Calculated properties

[r²SCAN] YScN2 (P4/nmm) (remark: without LO-TO splitting): highest-frequency Γ mode without LO–TO splitting = 632 cm-1
[LDA] Sc3AgAs2Se2 (P-4m2) (remark: without LO-TO splitting): highest-frequency Γ mode without LO–TO splitting = 285 cm-1
[PET-OMAD-S (machine-learned potential)] BaCa2Sb2 (P-3m1) (remark: without LO-TO splitting): highest-frequency Γ mode without LO–TO splitting = 184 cm-1
[GGA-PBEsol] Y2C3N6 (C2/m), biaxially strained by -2.4% in the (001) plane (remark: without LO-TO splitting): highest-frequency Γ mode without LO–TO splitting = 2098 cm-1
[SevenNet-0 (machine-learned potential)] AlY3Sb4 (R3m) (remark: without LO-TO splitting): highest-frequency Γ mode without LO–TO splitting = 241 cm-1
[PET-OMat-S (machine-learned potential)] stannite Cu2MnSnS4 (I-42m), +1.5% biaxial strain in the (110) plane, other dimensions held (remark: without LO-TO splitting): highest-frequency Γ mode without LO–TO splitting = 303 cm-1
[GGA-PBEsol] ZnNi4La (Cmmm), lattice parameters set to LaPd4Zn values (remark: without LO-TO splitting): highest-frequency Γ mode without LO–TO splitting = 190 cm-1
[LDA] PbSiCSn (R3m) (remark: without LO-TO splitting): highest-frequency Γ mode without LO–TO splitting = 786 cm-1
[r²SCAN] pseudowollastonite-type strontium metasilicate, biaxially strained by +1.2% in the (001) plane (remark: without LO-TO splitting): highest-frequency Γ mode without LO–TO splitting = 1144 cm-1
[PET-OMat-S (machine-learned potential)] dizirconium silicide (I4/mcm) (remark: without LO-TO splitting): highest-frequency Γ mode without LO–TO splitting = 330 cm-1
[HSE03] Sn2AgMgSr (I-4m2), +1.5% [001] uniaxial strain (remark: without LO-TO splitting): highest-frequency Γ mode without LO–TO splitting = 228 cm-1
[HSE] VTi3Zr2O2 (Imm2), -3.6% [010] uniaxial strain (remark: without LO-TO splitting): highest-frequency Γ mode without LO–TO splitting = 566 cm-1
[GGA-PBEsol] AgCuZn2 (P63/mmc) (remark: without LO-TO splitting): highest-frequency Γ mode without LO–TO splitting = 207 cm-1
[r²SCAN] LiNbO3-type magnesium titanate (remark: without LO-TO splitting): highest-frequency Γ mode without LO–TO splitting = 793 cm-1; vs experiment: MgTiO3 (R-3): highest zone-centre phonon = 714 cm⁻¹ (powder, 293 K, Raman spectroscopy)
[GGA-PBEsol] AgNiBa2As2 (P-6m2) (remark: without LO-TO splitting): highest-frequency Γ mode without LO–TO splitting = 221 cm-1
[GGA-PBEsol] Pb5S2Se3 (R3m) (remark: without LO-TO splitting): highest-frequency Γ mode without LO–TO splitting = 238 cm-1
[r²SCAN] ThAg2K2S4 (C2/m), -1.6% [100] uniaxial strain (remark: without LO-TO splitting): highest-frequency Γ mode without LO–TO splitting = 286 cm-1
[GGA-PBEsol] In2GaNaCl6 (R-3) (remark: without LO-TO splitting): highest-frequency Γ mode without LO–TO splitting = 286 cm-1
[GGA-PBEsol] VMgGe (P4/nmm), pressure: 4 GPa (remark: without LO-TO splitting): highest-frequency Γ mode without LO–TO splitting = 316 cm-1
[GGA-PBEsol] MgBe3SeTe3 (R3m), -0.8% [0001] uniaxial strain (remark: without LO-TO splitting): highest-frequency Γ mode without LO–TO splitting = 541 cm-1
[GGA-PBEsol] Ba4SSe3 (Cmmm), biaxially strained by +2.4% in the (100) plane (remark: without LO-TO splitting): highest-frequency Γ mode without LO–TO splitting = 170 cm-1
[r²SCAN+D3(BJ)] Zn4MgSTe4 (I-4) (remark: without LO-TO splitting): highest-frequency Γ mode without LO–TO splitting = 287 cm-1
[HSE] RbCsTe2 (Pmc2_1) (remark: without LO-TO splitting): highest-frequency Γ mode without LO–TO splitting = 177 cm-1
[GGA-PBEsol] AuYOSe (Cmme) (remark: without LO-TO splitting): highest-frequency Γ mode without LO–TO splitting = 492 cm-1